## Ge3Si3N8 (space group R-3m)
PET-MAD-S 1.6 (machine-learned potential) results
remark: without LO-TO splitting
highest optical phonon frequency at Γ: 913 cm^-1

## GeSi11 (space group Cm)
Tersoff (force field) results
remark: without LO-TO splitting
highest optical phonon frequency at Γ: 533 cm^-1

## Cd3S2Se (space group P3m1), -2% (0001) biaxial strain
PBE results
remark: without LO-TO splitting
highest optical phonon frequency at Γ: 285 cm^-1

## Cd4As2Se (space group P-6m2)
MACE-MPA-0 (machine-learned potential) results
remark: without LO-TO splitting
highest optical phonon frequency at Γ: 257 cm^-1

## Al2Cu3Ni3 (space group P-4m2)
PET-OMat-S (machine-learned potential) results
remark: without LO-TO splitting
highest optical phonon frequency at Γ: 319 cm^-1

## RuSnS4 (space group Cmmm)
PET-OMat-S (machine-learned potential) results
remark: without LO-TO splitting
highest optical phonon frequency at Γ: 386 cm^-1

## yttrium indate (space group R32)
r2SCAN results
remark: without LO-TO splitting
highest optical phonon frequency at Γ: 592 cm^-1
experiment: YInO3 (P63cm): highest zone-centre phonon 611 cm⁻¹ (powder, 295 K, Raman)

## Mg2PbN2 (space group P-3m1), in the unit cell of CaMg2N2
PET-OMat-S (machine-learned potential) results
remark: without LO-TO splitting
highest optical phonon frequency at Γ: 505 cm^-1

## ferroelectric LiNbO3 (space group R3c), +0.8% uniaxial strain along [11-20]
SevenNet-0 (machine-learned potential) results
remark: without LO-TO splitting
highest optical phonon frequency at Γ: 837 cm^-1
experiment: unstrained LiNbO3 (R-3): highest zone-centre phonon 738 cm⁻¹ (powder, Raman scattering)

## SnCdCa2Cl8 (space group P4mm)
PET-MAD-S 1.6+D3(BJ) (machine-learned potential) results
remark: without LO-TO splitting
highest optical phonon frequency at Γ: 326 cm^-1

## zinc-blende mercury(II) telluride, P = 2 GPa
PBE results
remark: without LO-TO splitting
highest optical phonon frequency at Γ: 111 cm^-1
experiment: HgTe (zinc blende, F-43m): highest zone-centre phonon 116 cm⁻¹ (film, 1.5 K, resonant Raman scattering)

## In3P2Sb (space group P3m1)
PET-OMat-S (machine-learned potential) results
remark: without LO-TO splitting
highest optical phonon frequency at Γ: 295 cm^-1
experiment: In3P2Sb (alloy, F-43m): highest zone-centre phonon 295 cm⁻¹ (film, room-temperature Raman scattering)

## NiAgCu2In2 (space group P-6m2)
SevenNet-0 (machine-learned potential) results
remark: without LO-TO splitting
highest optical phonon frequency at Γ: 200 cm^-1

## fluorite-type CoSi2 (space group Fm-3m), +1.6% biaxial strain in the (001) plane, other dimensions held
GFN1-xTB (tight binding) results
remark: without LO-TO splitting
highest optical phonon frequency at Γ: 310 cm^-1

## AlI3O9 (space group P63)
r2SCAN results
remark: without LO-TO splitting
highest optical phonon frequency at Γ: 841 cm^-1

## Al2PAs (space group R-3m)
PBEsol results
remark: without LO-TO splitting
highest optical phonon frequency at Γ: 327 cm^-1

## Al3ScN4 (space group P-43m)
PBE results
remark: without LO-TO splitting
highest optical phonon frequency at Γ: 698 cm^-1

## barium metatitanate (space group Amm2), -2.4% biaxial strain in (001), no Poisson relaxation
PBEsol results
remark: without LO-TO splitting
highest optical phonon frequency at Γ: 533 cm^-1
experiment: unstrained BaTiO3 (Amm2): highest zone-centre phonon 532 cm⁻¹ (Raman scattering)

## plumbous chloride, nanosheet, +4.5% equibiaxial in-plane strain
PBE results
remark: without LO-TO splitting
highest optical phonon frequency at Γ: 155 cm^-1

## InSc2N3 (space group Immm)
r2SCAN results
remark: without LO-TO splitting
highest optical phonon frequency at Γ: 560 cm^-1

## Hg3S2Se (space group P3m1)
r2SCAN results
remark: without LO-TO splitting
highest optical phonon frequency at Γ: 275 cm^-1

## TiSiC2 (space group P3m1), under uniaxial strain of -3% in the [0001] direction
PBE results
remark: without LO-TO splitting
highest optical phonon frequency at Γ: 812 cm^-1

## MoTiHf2Si4 (space group Pmmm)
PET-MAD-S 1.6 (machine-learned potential) results
remark: without LO-TO splitting
highest optical phonon frequency at Γ: 381 cm^-1

## CrTiCa2O6 (space group P4/mmm)
PET-OMat-S (machine-learned potential) results
remark: without LO-TO splitting
highest optical phonon frequency at Γ: 691 cm^-1

## half-Heusler BiNiY, +3% biaxial strain in (001), no Poisson relaxation
PBEsol results
remark: without LO-TO splitting
highest optical phonon frequency at Γ: 172 cm^-1

## layered hexagonal aluminium nitride, +2.4% strain along [0001], no Poisson relaxation
PBE results
remark: without LO-TO splitting
highest optical phonon frequency at Γ: 674 cm^-1
experiment: AlN (F-43m): highest zone-centre phonon 646 cm⁻¹ (film, infrared spectroscopic ellipsometry)

## Sn2SSe (space group P4/mmm), under uniaxial strain of +1.6% in the [100] direction
SevenNet-0 (machine-learned potential) results
remark: without LO-TO splitting
highest optical phonon frequency at Γ: 70 cm^-1

## NiW (space group P4/mmm), +1.6% (001) biaxial strain
r2SCAN results
remark: without LO-TO splitting
highest optical phonon frequency at Γ: 211 cm^-1

## cobalt blue (CoAl2O4)
rigid-ion Morse (force field) results
remark: without LO-TO splitting
highest optical phonon frequency at Γ: 935 cm^-1
experiment: highest zone-centre phonon 755 cm⁻¹ (single crystal, Raman)

## InGaAlP3 (space group P3m1)
PET-MAD-S 1.6 (machine-learned potential) results
remark: without LO-TO splitting
highest optical phonon frequency at Γ: 433 cm^-1

## strontium disilicide (space group P4132), -4.5% (111) biaxial strain
PBEsol results
remark: without LO-TO splitting
highest optical phonon frequency at Γ: 475 cm^-1

## hexagonal yttrium disilicide, +3% biaxial strain in (0001), no Poisson relaxation
PET-OMAD-S (machine-learned potential) results
remark: without LO-TO splitting
highest optical phonon frequency at Γ: 350 cm^-1